DFT results

When Sr2TiRuO6 in P4/mmm, No. 123 is calculated with HSE12s (remark: doubtful: a missing or small moment may come from starting with too little spin, or none), the calculated energy gap is 0.00 eV. When As substituting for N in Ti4BN2 in Cmcm (1 in 12) is calculated with r2SCAN+SOC, the density of states within about 0.4 eV of the Fermi energy is 0.455 states/eV per atom. When Mn_Fe in iron(III) phosphate in C222_1, No. 20 (1 in 4) is calculated with PBEsol (remark: not the ground state), the calculated widest band gap in the vicinity of the Fermi level is 0.964 eV and the calculated HOMO-LUMO energy gap ΔE_HL is 0.964 eV. We ran r2SCAN on V_Ti^{0} in manganese fluorotitanate in R-3, No. 148 (32-atom cell) and found that its average outward breathing displacement of the defect's nearest neighbours is 0.375 Å and its maximum host-atom displacement Δr_max is 0.383 Å. When La2Ir4Ge3Si in C222, No. 21 is calculated with TPSS, the density of states within about 0.4 eV of the Fermi energy is 0.539 states/eV per atom. We ran LDA on rock-salt cerium monoantimonide and found that its magnetization M is 0.37 μB/atom. In the lab, CeSb (Fm-3m) shows a saturation moment per atom of 1 μB (field-aligned paramagnetic phase above the 1/3 plateau, single crystal, SQUID magnetometry). When NiRh3Al8 in Pm-3m, No. 221 is calculated with r2SCAN, the density of states within about 0.4 eV of the Fermi energy is 0.432 states/eV per atom and the mixing enthalpy with respect to Fm-3m RhAl2 and Fm-3m NiAl2 is 6.713 meV per atom. We ran r2SCAN on the (0001) surface of Co2Si3 in P-3m1 (13.9 Å film) and found that its density of states within about 0.2 eV of the Fermi energy is 0.272 states/eV per atom, its spin polarization near E_F is 41.71 % and its maximum atom-resolved spin moment is 0.491 μ_B.